DFT results

formula, space group, system, experimental value, functional, remark, result
Hg2AuBi, "F-43m, #216", -, -, DFT (r2SCAN), -, formation energy 0.21 eV/atom
ordered Hf0.5Zr0.5MoC2, "C2/m, #12", -0.8% biaxial strain in the (001) plane, -, MACE-MPA-0 (machine-learned potential), -, "energy relative to the unstrained cell 2.847 meV/atom; mean in-plane stress, positive in tension -5.059 GPa"
Ba2TiTaO6, "P4/mmm, #123", -1% biaxial strain in the (100) plane, -, PET-OMat-S (machine-learned potential), -, volume 13.5 Å³/atom
Li2MnO2, P-3m1, +1.5% uniaxial strain along [0001], -, DFT-LDA, -, magnetic moment 1.00 μB/atom
LaAlO3, "I4/mcm, #140", -, "LaAlO3 (R-3c): band gap = 5.6 eV (single crystal, optical measurement)", DFT (r2SCAN), -, computed smallest direct gap 4.162 eV
Mn3Fe3Ga2C2, P-4m2, -, -, MACE-MPA-0 (machine-learned potential), without LO-TO splitting, highest zone-center phonon 630 cm-1
dolomite-type SrB2SnO6, "R-3, #148", -, volume = 11.82 Å³/atom (diffraction), SevenNet-l3i5 (machine-learned potential), -, volume 12.3 Å³/atom
NbO2, "Pbcn, #60", -, NbO2 (I41/a): volume = 11.59 Å³/atom (diffraction), DFT (PBE), -, volume 12.0 Å³/atom